First-principles data

When Nb substituting for W (site 1 of 2) in W3O8 in P2/c (1 in 12) is calculated with HSE06 (remark: doubtful: the cell isn't fully relaxed), the ΔE_sub is -2.85 eV. We ran HSE06 on an As(Bi) center in TaBiBa2O6 in #12 (1/4 substitution) and found that its theoretical largest gap near E_F is 4.104 eV and its theoretical energy of the lowest unoccupied state relative to the highest occupied state is 4.104 eV. When TaBiBa2O6 (R-3) is measured, the band gap is 3.2 eV (film, 40 nm, optical absorption). We ran GGA-PBEsol on the (101) face of AlIn2Te4 in #121 (11.3 Å thick film) and found that its ionization energy is 4.74 eV. When a Mo(Ti) center in AlCo3Ti2 in #65 (1/8 substitution) is calculated with MACE-MPA-0 (machine-learned potential) (remark: doubtful: it relaxed to a cell whose proportions differ from the given one's by over 8%), the ΔE_sub is 1.46 eV. We ran PBEsol+DMFT on Zn3Ni2Ge in #227 and found that its highest long-lived on-site d-electron moment in the paramagnetic (PM) phase is 0.024 μB and its largest instantaneous d-electron local moment is 0.922 μB. We ran GGA-PBEsol on PdCo4 in #164 and found that its K_0 is 231 GPa. We ran LDA on a 2D sheet of Fe2Te in #164 (1L) and found that its total magnetic moment per atom is 0.86 Bohr magnetons per atom. When IrNb2Ta2 in #69 is calculated with r²SCAN, the volume per atom is 17.2 Å³/atom. When GaAlHg4Cu10 in #65 is calculated with HSE06, the theoretical energy gap is 0.00 eV. When RuCo3Ge3Si in R3 is calculated with rVV10, the density of states N(E) averaged over approximately E_F ± 0.4 eV is 0.587 states/eV per atom, the spin polarization near the Fermi level is -23.44 % and the highest spin moment of any atom is 0.310 μB. When a Ca(Y) center in ScYB4 in #191 (1/9 substitution) is calculated with LDA, the density of states N(E) averaged over approximately E_F ± 0.4 eV is 0.321 states/eV per atom. We ran r²SCAN+rVV10 on the (100) face of AuCo2Hf2 in #127 (10.4 Å thick film) and found that its workfunction is 3.94 eV. We ran HSEsol on the (110) face of Ga4Co3Mn in #123 (5.9 Å thick film) (remark: doubtful: it includes the strain energy of another functional's geometry) and found that its surface energy γ is 1.26 J m⁻². When a Zn(Ga) center in GaTlF6 in #148 (1/4 substitution) is calculated with r²SCAN, the net magnetic moment of the simulation cell (spin only) is 1 μB and the highest spin moment of any atom is 0.247 μB. When Cu6InO8 in I4/mmm is calculated with SCAN+rVV10, the density of states N(E) averaged over approximately E_F ± 0.4 eV is 0.432 states/eV per atom. We ran r²SCAN on the (101) face of ZrSc4N4 in #87 (11.4 Å thick film) and found that its nearest-neighbor distance averaged over all atoms is 2.131 Å, its distance between the top and bottom atomic planes of the slab is 10.36 Å and its shortest interatomic distance is 2.038 Å. We ran GGA-PBEsol on a neutral Ge-on-Ga antisite (site 1 of 3) in Sr2ZnGa4Ge3 in P-4m2 (40-atom cell) and found that its density of states N(E) averaged over approximately E_F ± 0.4 eV is 0.295 states/eV per atom. We ran r²SCAN on the (11-20) face of Zn3S2Se in #156 (5.8 Å thick film) and found that its nearest-neighbor distance averaged over all atoms is 2.297 Å, its distance between the top and bottom atomic planes of the slab is 4.351 Å and its shortest interatomic distance is 2.251 Å. We ran BEEF-vdW on MnMg3O4 in #139 (remark: not the ground state) and found that its highest spin moment of any atom is 4.470 μB. We ran r²SCAN on a neutral V(Hg) center in Zn4HgS5 in #82 (40 atoms per supercell, pure elements as reference) and found that its formation energy is 3.15 eV. When GeSbSe in C2/m is calculated with r²SCAN+D3(BJ) (remark: doubtful: the gap is so narrow that the bands may be inverted), the m_e* is 0.44 m_e. When the (11-20) face of SnAgCsCl6 in #149 (10.2 Å thick film) is calculated with HSE06, the theoretical min. direct gap is 2.685 eV. When a Sb(Zn) center (next to 1 Se and 3 Te) in Zn3MgSe2Te2 in #156 (1/12 substitution) is calculated with LDA (remark: doubtful), the theoretical largest gap near E_F is 0.559 eV. We ran GGA-PBEsol on a Mn(Fe) center (next to 1 Co, 10 Fe and 3 Pd) in PdCoFe6 in #166 (1/24 substitution) and found that its cell length a is 4.047 Å, its c lattice constant is 19.90 Å, its avg. dopant–NN distance (14 neighbors) is 2.678 Å and its atomic volume change ΔΩ/Ω_0 is 0.268 %.